Computed values

Calculations on the (11-20) surface of Ag2ClBr [R-3m] (3.9 Å film) with PBE+D3(BJ) yield a calculated smallest direct gap of 1.895 eV.
With GW (G₀W₀@PBE), we obtain for AlB2N3 [#36] a calculated band gap of 6.5 eV.
Calculations on the (100) surface plane of LaBiAl2O6 [#121] (10.7 Å film) with HSE06@PBE yield a calculated band gap of 3.8 eV.
With DFT-PBE, we obtain for CoCu3 [#63] a density of states within about 0.2 eV of the Fermi level of 0.747 states/eV per atom, a spin polarisation near the Fermi level of -59.81 % and a largest spin moment on one atom of 1.568 μB.
With DFT (LDA), we obtain for Sb_Si in SiO2 [#70] (1 in 12) a net spin moment of the cell of 1 μB and a largest spin moment on one atom of 0.210 μB.
With rev-vdW-DF2, we obtain for an ultrathin sheet of Zn3CdCl8 [#166] (1 layer) an ionization energy of 8.0 eV.
With DFT-PBE, we obtain for Ni2GeSi [#26] a lattice constant a of 3.453 Å, a lattice constant b of 5.728 Å, a lattice constant c of 5.247 Å, a density of 6.979 g/cm³, a mean distance to the nearest neighbour of 2.316 Å and a shortest distance between two atoms of 2.289 Å.
With DFT (r2SCAN), we obtain for an ultrathin sheet of Sn2ScBiSb2Te8 (remark: doubtful) an electron affinity of 4.4 eV.
With DFT-PBEsol, we obtain for a neutral Zr vacancy in rock-salt ZrN [Fm-3m] (54-atom cell) a mean outward shift of the defect site's first shell of neighbours of 0.081 Å and a largest shift of a host atom of 0.081 Å.
With SevenNet-l3i5+D3(BJ) (machine-learned potential), we obtain for a sheet of Bi2Te2Se [R-3m] (1 layer) a cleavage energy of 0.4 J/m2.
With DFT (LDA), we obtain for B_C in W2C [#60] (1 in 8) (remark: doubtful: it includes the strain energy of another functional's geometry) a substitution energy of -0.2 eV.
Calculations on MgCd4STe4 [#8] with DFT (r2SCAN) yield a lattice constant a of 15.01 Å, a lattice constant b of 4.534 Å, a lattice constant c of 11.08 Å, a density of 5.158 g/cm³, a mean distance to the nearest neighbour of 2.708 Å and a β of the conventional cell of 119.8 °.
With vdW-DF, we obtain for InGaS2 [#160] a hole mass (harmonic mean over directions) of 0.344 m_e, a shear modulus (Hill average) of 12.77 GPa, a Young's modulus (Hill average) of 32.23 GPa, an elastic constant C11 of 71.38 GPa and an elastic constant C12 of 19.35 GPa.
Calculations on V_P^× (next to 2 Al and 2 Ga) in AlGa2P3 [#119] (30-atom cell) with DFT-PBEsol (remark: doubtful) yield a net spin moment of the cell of 0.988 μB.
Calculations on SnPb5S4Se2 [#65] with MACE-MPA-0 (machine-learned potential) yield a volume of 28 Å³/atom.
Calculations on Zn_Cu (site 2 of 2) in famatinite (Cu3SbS4) (8.33% Zn) with DFT (r2SCAN) yield a lattice constant a of 5.404 Å, a lattice constant c of 10.75 Å, a mean distance from the doped site to its 4 nearest neighbours of 2.349 Å and a change in volume per atom of 1.327 %.
Calculations on V_Al^× in Al3InN4 [#215] (32-atom cell) with DFT-PBEsol yield a mean outward shift of the defect site's first shell of neighbours of 0.307 Å and a largest shift of a host atom of 0.317 Å.
With RPBE, we obtain for LaLuO2Cl2 [Imma] a mean electron mass of 2.63 m_e.
Calculations on the (11-20) surface plane of CdZn3S2Se2 [#156] (6.0 Å film) with DFT (r2SCAN) (remark: doubtful: it includes the strain energy of another functional's geometry) yield a surface energy of 0.4 J/m2.
Calculations on an ultrathin sheet of 2H-WTe2 (3 layers) with optB86b-vdW yield a cleavage energy of 0.4 J/m2.
With DFT-PBEsol, we obtain for MgCo6Si2Ge4 [P-6m2] a density of 7.533 g/cm³, a mean distance to the nearest neighbour of 2.385 Å, a lattice constant a of 4.952 Å, a lattice constant c of 7.521 Å, a mean distance from Ge to its 6 nearest neighbours of 2.451 Å and a mean distance from Si to its 6 nearest neighbours of 2.362 Å.
Calculations on an ultrathin sheet of Bi2S3 with PBE+D3(BJ) yield an electron affinity of 4.5 eV.
With DFT-PBE, we obtain for an ultrathin sheet of In4Te3S an energy of mixing from InTe and InS as such sheets of 19.15 meV/atom.
With DFT (r2SCAN), we obtain for Sc4Al3Ru [#229] a bulk modulus of 100 GPa.
With DFT-PBE, we obtain for the (001) surface plane of fcc Ir [#225] (7.7 Å film) a density of states within about 0.2 eV of the Fermi level of 1.442 states/eV per atom.
Calculations on the (111) surface plane of antifluorite Rb2S (18.1 Å film) with PET-OMat-S (machine-learned potential) yield a surface energy of 0.1 J/m2.
As measured, MgTe (P63mc) has a volume of 33.00 Å³/atom (diffraction). Calculations on NiAs-type MgTe [P63/mmc] with PET-OMat-S (machine-learned potential) yield a volume of 27 Å³/atom.
Calculations on FeNiI4 [#11] with DFT (LDA) (remark: doubtful: it includes the strain energy of another functional's geometry) yield an energy of formation of -0.4 eV/atom.
Calculations on the (100) surface plane of Ge2Si [#74] (4.0 Å film, hydrogen-capped) with DFT (LDA) (remark: doubtful: it includes the strain energy of another functional's geometry) yield a surface energy relative to the bulk and H2 molecules of 0.090 J/m².
Calculations on a neutral S interstitial in Al4GeSiS10 [Pmn21] (32-atom cell, from the pure elements) with DFT-PBEsol (remark: doubtful: it includes the strain energy of another functional's geometry) yield a defect formation energy of 0.3 eV.
Calculations on Bi2LaFeO6 [R3] with DFT-PBE yield a volume of 15 Å³/atom.
With DFT-PBEsol, we obtain for Sn substituting for In in InGaN2 [P-4m2] (under -0.5% of biaxial strain in the (001) plane (on the ordered crystal's own axes), 1 in 8) (remark: doubtful) a substitution energy of 0.5 eV.